First-principles data

crystal & space group & system & method & remark & result & measured \\
\hline
MgMn$_{2}$GeO$_{6}$ & R3, rhombohedral & - & r2SCAN & - & cell length a 4.977 Å; lattice constant c 13.87 Å; crystallographic density D$_{x}$ 5.069 g/cm^3; average nearest-neighbor distance 1.915 Å & - \\
AgCdSbS$_{4}$ & I$\bar{4}$, tetragonal & - & r2SCAN & - & crystallographic density D$_{x}$ 4.164 g/cm^3; average nearest-neighbor distance 2.414 Å; cell length a 6.003 Å; lattice constant c 10.41 Å; mean Sb-site bond distance (CN = 4) 2.360 Å & - \\
CaLi$_{2}$Al & P6$_{3}$/mmc, hexagonal & - & PBEsol+D3(BJ) & - & density of electronic states g(E) within roughly 0.2 eV on either side of the Fermi level 0.554 states/eV per atom & - \\
Cu$_{2}$RhCo$_{4}$Ni & P4/mmm, tetragonal & - & rVV10 & without LO-TO splitting & highest Γ-point phonon frequency 266 1/cm & - \\
Ruddlesden-Popper barium orthostannate & I4/mmm, tetragonal & -1% axial strain in the [110] direction & rigid-ion Morse (force field) & - & average volume per atom 16.3 Å³ per atom & unstrained Ba2SnO4 (I4/mmm): volume 16.17 Å³/atom (diffraction) \\
Ta3NbMo2 & I4/mmm & +0.5% biaxial strain in the (001) plane & LDA & - & calculated band-gap energy 0.00 eV & - \\
Ga$_{4}$AlB$_{3}$P$_{8}$ & Pmm2, orthorhombic & - & PBEsol & - & calculated band-gap energy 0.24 eV & - \\
Fe$_{5}$RhPt$_{2}$ & I4/mmm, tetragonal & +1% (001) biaxial strain & PBEsol+DMFT & - & largest lasting magnetic moment of any d shell in the paramagnetic regime 2.234 μ_B; largest instantaneous d-electron local moment 2.607 μ_B & - \\